First-principles data

Compound & Functional & Volume [Å³ per atom] & observed \\
\hline
pyrochlore In$_{2}$Ge$_{2}$O$_{7}$ & r2SCAN & 10.5 & In2Ge2O7 (C2/m): volume = 12.73 Å³/atom (300 K, diffraction) \\